First-principles data

In the lab, AlAs (zinc blende, F-43m) shows a highest zone-centre phonon of 363 cm⁻¹ (Raman). Calculations on wurtzite AlAs (space group P63mc) with PBE+D3(BJ) (remark: without LO-TO splitting) yield a highest Γ-point phonon frequency of 364 cm^-1.
Calculations on MgZnSn2O6 (space group R3) (under biaxial strain of +1.2% in the (0001) plane) with HSE06@PBE yield a calculated Eg (direct) of 3.750 eV.
Calculations on K2LuAgI6 (space group Fm-3m) with PBE+D3 yield a direction-averaged hole mass mh (harmonic mean) of 0.470 m_e.
With rev-vdW-DF2, we obtain for Pb5Ge11 (space group P3m1) (+3% biaxial strain in the (0001) plane) an electronic density of states near the Fermi level (within about 0.4 eV) of 0.228 states/eV per atom.
Calculations on NaAgO (space group F-43m) (under biaxial strain of +1% in the (001) plane) with DFT (PBEsol) yield a ΔE vs. the undeformed cell of 1.168 meV/atom and an average of the two in-plane principal stresses (tension taken as positive) of 1.459 GPa.
With DFT (PBE), we obtain for InGaAl2S6 (space group R3) a calculated Eg (direct) of 1.704 eV.
Calculations on LiBS2 (space group P3m1) (-2% uniaxial strain along [0001]) with DFT (PBEsol) yield a direction-averaged hole mass mh (harmonic mean) of 0.901 m_e.
With DFT-LDA, we obtain for VNiTa2Si2 (space group Amm2) (external pressure of 6 GPa) an electronic density of states near the Fermi level (within about 0.2 eV) of 0.640 states/eV per atom.
With DFT (r2SCAN), we obtain for Ba2FeNbO6 (space group Amm2) (spin-polarized, FM) (remark: doubtful: it includes the strain energy of another functional's geometry) a formation energy per atom of -2.8 eV/atom.
Calculations on TaWTi2Si4 (space group Pmm2) (under biaxial strain of -2% in the (100) plane) with DFT (PBEsol) yield a cell length a of 3.090 Å, a lattice parameter b of 7.899 Å, a lattice parameter c of 4.801 Å, a mass per unit volume of 8.118 g cm⁻³, an average distance from each atom to its closest neighbor of 2.590 Å and a minimum first-shell distance around Ti of 2.579 Å.
With DFT (PBEsol), we obtain for NbRuN2 (space group P-6) a volume of 11 Å³/atom.
Calculations on NbW (space group Pm-3m) with DFT (r2SCAN) yield a formation energy per atom of 0.0 eV/atom.
With DFT (PBEsol), we obtain for Fe2Si (space group P6_3/mmc) a volume of 11 Å³/atom.
Calculations on TiW (space group R-3m) with optB88-vdW yield an electronic density of states near the Fermi level (within about 0.2 eV) of 1.513 states/eV per atom and an average Fermi velocity of 3.775 10⁵ m/s.
With DFT (PBE), we obtain for ordered PbGe0.5Sn0.5 (space group P3m1) a formation energy per atom of 0.2 eV/atom.
With DFT (PBE), we obtain for KScHf2O6 (space group P4/mmm) a mass per unit volume of 6.624 g cm⁻³, an average distance from each atom to its closest neighbor of 2.184 Å, a cell length a of 4.056 Å, a lattice parameter c of 8.182 Å and an average Hf-site bond length (6 nearest neighbors) of 2.052 Å.
Calculations on LiCuS (space group F-43m) with r2SCAN+D3(BJ) yield a volume of 14 Å³/atom.
With PET-OMat-S (machine-learned potential), we obtain for Nb3Mo3PtAl (space group Pmm2) (remark: without LO-TO splitting) a highest Γ-point phonon frequency of 318 cm^-1.
When ZnTiO3 (R-3) is measured, the formation enthalpy is -309.1 kcal/mol (298 K). With DFT (PBE), we obtain for ZnTiO3 (space group C2/m) (remark: doubtful: it includes the strain energy of another functional's geometry) a formation energy per atom of -2.3 eV/atom.
With DFT (PBEsol), we obtain for ordered Ta0.4Nb0.6N (space group P-6m2) ((0001) biaxial strain, ε∥ = +2.4%, ε⊥ = 0) (remark: doubtful) an electronic density of states near the Fermi level (within about 0.2 eV) of 0.093 states/eV per atom.
Experiment gives Rh (Fm-3m) a shear modulus of 147 GPa (fcc, 298 K, annealed), a Young's modulus of 380 GPa (fcc, 298 K, annealed), a C11 of 413 GPa (single crystal), a C12 of 193.5 GPa (single crystal, 300 K), a C44 of 184 GPa (fcc, 300 K) and a Poisson's ratio of 0.26 (fcc, 293 K). Calculations on Rh (space group Fm-3m) with GFN1-xTB (tight binding) yield a G_Hill of 87.72 GPa, an E_Hill of 228.7 GPa, a C11 of 300.4 GPa, a C12 of 141.0 GPa, a C44 of 93.52 GPa and a Poisson's ratio (Hill) of 0.304.
With DFT (PBE), we obtain for ScInAl2N4 (space group Ama2) a mass per unit volume of 4.366 g cm⁻³, an average distance from each atom to its closest neighbor of 1.961 Å, a cell length a of 6.639 Å, a lattice parameter b of 6.697 Å and a lattice parameter c of 9.229 Å.
Calculations on HfCrN2 (space group P-6) with TPSS (remark: not the ground state; doubtful: it includes the strain energy of another functional's geometry) yield a formation energy per atom of -0.9 eV/atom.
Experimentally, InN (P63mc) has a C12 of 104 GPa (wurtzite, 300 K). Experimentally, InN (P63mc) has a C11 of 225 GPa (film, grazing-incidence inelastic x-ray scattering), a C13 of 108 GPa (film, grazing-incidence inelastic x-ray scattering) and a C33 of 265 GPa (film, grazing-incidence inelastic x-ray scattering). Calculations on wurtzite InN with GFN1-xTB (tight binding) yield a G_Hill of 28.57 GPa, an E_Hill of 76.27 GPa, a C11 of 118.8 GPa, a C12 of 56.96 GPa, a C13 of 52.34 GPa and a C33 of 131.0 GPa.